hexagonal Br$_3$CdCs, indium on the cadmium site, 1 out of 6; HSE06@PBE; calculated max. energy gap near E$_F$: 2.164 eV; calculated energy gap between occupied and unoccupied states: 0.767 eV; net magnetic moment of the simulation cell (spin only): 0.997 μ_B; max. atomic spin moment m$_s$: 0.233 μ_B [experiment: undoped Br3CdCs (P63/mmc): optical gap 4.1 eV (experimental value quoted from earlier work)]
ordered AlP$_{0.5}$As$_{0.5}$ in P3m1, no. 156, indium on the aluminum site (next to 3 As and 1 P), 1 out of 18; rSCAN (remark: doubtful: it includes the strain energy of another functional's geometry); energy of substitution: 0.81 eV
LaO$_6$Sc$_2$Y in Cm, no. 8; DFT-LDA; electron band mass: 1.36 m₀
BCoFe (010) surface in Ima2, no. 46, slab thickness = 5.0 Å; GGA-PBE; total magnetic moment per atom: 1.14 μB/atom
A15 GeTa$_3$; PBEsol+SOC (remark: doubtful); density of electronic states g(E) within roughly 0.4 eV on either side of the Fermi level: 0.908 states/eV per atom
ClI$_2$Na$_3$ (11$\bar{2}$0) surface in P$\bar{3}$m1, no. 164, slab thickness = 6.6 Å; BLYP; valence band maximum below the vacuum level: 5.09 eV
ordered Hf$_{0.75}$Ti$_{0.25}$O$_2$ in I$\bar{4}$2m, no. 121; HSE; calculated E$_{gap}$: 5.10 eV
CGeSi$_2$ (100) surface in Pmn2$_1$, no. 31, slab thickness = 10.1 Å; GGA-PBE; calculated lowest direct band-gap energy E$_{dir}$: 0.713 eV
rock-salt HfC in Fm-3m, (110) surface, 13.0 Å film; DFT-LDA; calculated E$_{gap}$: 0.00 eV
O$_8$ScTa$_2$Y in P1, no. 1; GGA-PBEsol; energy of mixing ΔE$_{mix}$ (reference states: YTaO$_4$ and ScTaO$_4$, both in space group P21): 8.218 meV atom⁻¹
CN$_2$Nb$_2$W (11$\bar{2}$0) surface in P3m1, no. 156, slab thickness = 4.4 Å; r²SCAN; calculated E$_{gap}$: 0.00 eV
beta-HgS; AM05; cell volume per atom: 26.3 Å³/atom [experiment: volume 25.05 Å³/atom (diffraction)]
MoN in P3m1; DFT-LDA; density of electronic states g(E) within roughly 0.4 eV on either side of the Fermi level: 0.527 states/eV per atom
CGeSiSn in R3m, no. 160, neutral missing tin atom, 28-site supercell; DFT-LDA; density of electronic states g(E) within roughly 0.4 eV on either side of the Fermi level: 0.247 states/eV per atom
alpha-Fe (110) surface, slab thickness = 10.0 Å; GGA-PBEsol (remark: doubtful: it includes the strain energy of another functional's geometry); specific surface energy: 2.90 J m-2 [experiment: Fe (Im-3m): mean surface energy 2.17 J/m²]
Hf3Zr2S10 in C2/m; rev-vdW-DF2; cell volume per atom: 22.3 Å³/atom